| Compound | Space group | System | Theory | Remark | Result | experiment |
|---|---|---|---|---|---|---|
| 1T-VCl2 | - | - | r²SCAN0 | - | calculated Eg (direct) 5.95 eV | - |
| alpha-La2S3 | - | - | PBE0 | - | calculated Eg (direct) 2.43 eV | La2S3 (γ, Th3P4-defect structure, I-43d): optical gap 2.9 eV |
| tetragonal LaOCl | P4/nmm | - | HSE06+D3 | - | cell length a 4.068 Å; c 6.807 Å | a = 4.113, c = 6.871 Å (PbFCl type, X-ray diffraction) |
| cubic Cs2AgBiBr6 | - | - | revPBE+D3 | the highest polar mode's | long-wavelength transverse optical (TO) phonon frequency 139 1/cm | - |
| Ag2In2GeSe6 | Cc, monoclinic | - | PBE0 | - | calculated energy gap 2.13 eV | band gap 1.62 eV (100 K, optical absorption edge) |
| BaCoF4 | Cmc2_1, orthorhombic | - | PBE0 | - | calculated energy gap 5.97 eV | - |
| antifluorite Li2Se | Fm-3m | - | vdW-DF2 | - | cell length a 6.087 Å | a = 6.005 Å (antifluorite) |
| Ba4Ru3O10 | Cmce, orthorhombic | - | vdW-DF3-opt2 | - | compression modulus 110 GPa | bulk modulus 113.3 GPa (X-ray diffraction to 5.4 GPa) |
| demicheleite-(I) (BiSI) | - | using the r2SCAN-rVV10 relaxed structure | r²SCAN+rVV10 with independent particles and HSE06's gap, where absorption reaches 1 per μm | - | calculated optical bandgap (Eg^opt) 2.51 eV | band gap 1.51 eV (powder, diffuse reflectance) |
| RbTiO(PO4) | Pna21 | - | HSE06 hybrid DFT | - | isotropic shear modulus 54.3 GPa; polycrystalline Young's modulus E 135 GPa; aggregate Poisson's ratio 0.244; elastic stiffness coefficient c11 163 GPa; elastic stiffness coefficient c12 45.6 GPa; elastic stiffness coefficient c13 48.9 GPa | - |
| BiCu3S3 | P2_12_12_1, orthorhombic | r²SCAN-relaxed geometry | mTASK | - | calculated Eg (direct) 1.50 eV | BiCu3S3 (P212121): smallest direct gap 1.18 eV (film, 80 K, optical absorption onset) |
| sphalerite ZnTe | - | - | revPBE+D3 | - | cell length a 6.054 Å | a = 6.09 Å (zincblende, 300 K) |
| K2SiO3 | P2_1/c, monoclinic | - | PBE+D3 | - | average volume per atom 16.7 A^3/atom | volume 16.80 Å³/atom (diffraction) |
| WCl4 | C2/m, monoclinic | - | vdW-DF2 | - | cell length a 12.131 Å; length of lattice vector b 6.656 Å; c 8.279 Å; unit cell parameter beta 131.04 ° | a = 11.782, b = 6.475, c = 8.062 Å (single crystal, single-crystal X-ray diffraction, on the paper's own axes) |
| LuCo3 | R-3m | - | r2SCAN meta-GGA | - | E_coh 4.75 eV atom⁻¹ | - |
| ZrAu2 | I4/mmm, tetragonal | - | B3LYP | - | E_f -0.62 eV atom⁻¹ | - |
| zinc-blende BP | - | - | revPBE+D3 | - | average volume per atom 11.3 A^3/atom | volume 11.77 Å³/atom (diffraction) |
| BaLa2In2S7 | Pbam, orthorhombic | r²SCAN-relaxed geometry | evGW0 | - | calculated Eg (direct) 2.79 eV | - |
| CeMoO4Cl | Pc | - | GGA-PBEsol | - | spin moment per Ce atom 0.54 μ_B; spin moment per Mo atom 0.05 μ_B | - |
| InVO4 | Cmcm, orthorhombic | - | optB88-vdW | - | cell length a 5.794 Å; length of lattice vector b 8.542 Å; c 6.675 Å | a = 5.758, b = 8.53, c = 6.587 Å (powder X-ray diffraction, on the paper's own axes) |
| RbAg2SbS4 | P3_221, trigonal | - | vdW-DF3-opt2 | - | E_f -0.40 eV atom⁻¹ | - |
| BaMgF4 | Cmc2_1, orthorhombic | - | MS2 | - | E_f -3.72 eV atom⁻¹ | - |
| Hg2SO4 | P2/c, monoclinic | - | HSEsol | - | calculated Eg (direct) 4.13 eV | - |
| σ-Ta2Al | P4_2/mnm, tetragonal | - | r²SCAN+D3 | - | average volume per atom 16.7 A^3/atom | - |